crystal; symmetry; system; theory; calculated electronic band gap [eV]; measured
Sr4ZnO5; I4/m; -; B1WC; 4.03; -
Co2Cu2Ni3; R3m; on the lattice of Co2Pd2Ni3; PBEsol; 0.00; -
Pd₅S₅O₃; Cm; keeping the Ni₅S₅O₃ lattice; r2SCAN; 0.00; -
Ge₂Ga₂S₅; P-3m1; -3.6% isotropic strain within the (0001) plane; N12-SX; 0.00; -
NbWMoSe6; P3m1; -; PBEsol; 0.00; -
Ge₄SSe₃; Pm; uniaxial [010] strain of +2%; LDA (VWN); 0.96; GeS0.25Se0.75 (alloy, Pnma): band gap 1.27 eV (nanostructure, diffuse reflectance)
MgCd₂Sn₂Se₅; R-3m; -; mBEEF; 0.19; -
RuNiAl2; P4/mmm; -; r²SCAN+rVV10; 0.00; -
brownmillerite Sr2In2O5; Ima2; +1.6% biaxial strain in the (100) plane, other dimensions held; HSE06; 2.25; -
Cd2GeSe4; I-4; -; HSE06; 1.93; -
Sr₂SnO₄; P4₂/ncm; uniaxial [001] strain of +0.5%; HSE06; 4.59; unstrained Sr2SnO4 (Cmce): optical gap 4.6 eV (roughly, at an unstated temperature, by optical absorption)
BaCaY₄O₈; F-43m; -; HSE06; 5.26; -
BaSn₂Te₃; P-3m1; P-3m1 ordering, 33% unlike pairs; HSE06; 1.15; -
RuB; P-6m2; uniaxial [11-20] strain of -0.8%; TPSS; 0.00; -
Ba₂Co₃P₃; Immm; keeping the Ba₂Pd₃P₃ lattice; r2SCAN; 0.00; -
MnPd₄Pt; C2/m; +3% (001) biaxial strain, out-of-plane dimension fixed; r2SCAN; 0.00; -
WV₂S₆; C2/m; -; PBEsol+DMFT; 0.00; -
BaCaBiBr; R-3m; -; TPSSh; 2.42; -
Be2HgZnTeSe3; Cm; -0.8% biaxial strain in the (001) plane; PBEsol; 0.58; -
Cu₂HgSiSeTe₃; Cm; -; HSE03; 0.55; -
RhSnS; P2₁/c; -; r2SCAN; 0.26; -
C₁₂H₆Se₆; C2/c; P = 4 GPa; rVV10; 0.43; -
P; Pa-3; -; LDA; 1.50; P (black phosphorus (orthorhombic, layered), Cmce): band gap 0.28 eV (12 K, FTIR reflectivity)
BaOsN3; Pmc21; on the lattice of BaFeN3; r2SCAN; 0.00; -
Ca₂PbBiO₆; R3; -; MS2; 0.00; -
N; C2/m; P = 1.5 GPa; HLE16; 7.52; N2 (Pa-3): optical gap 8.5 eV (film, 6 K, VUV absorption)
Nb₂NiPt; P2/m; +0.75% isotropic strain within the (001) plane; PBEsol; 0.00; -
Pu₄SeS₃; Pm-3m; +0.8% isotropic strain within the (001) plane; HSEsol; 0.00; -
RuNb₃C₂N₂; P3m1; -; r²SCAN+rVV10; 0.00; -
MgCd4Zn3S8; P3m1; -; DD-r²SCANH; 2.80; -
C2H8FNOGe; P-1; at 4.5 GPa; HSE06+D3; 6.05; -
Ca₂NiCd₃Ga₄; P-4m2; -; r2SCAN; 0.00; -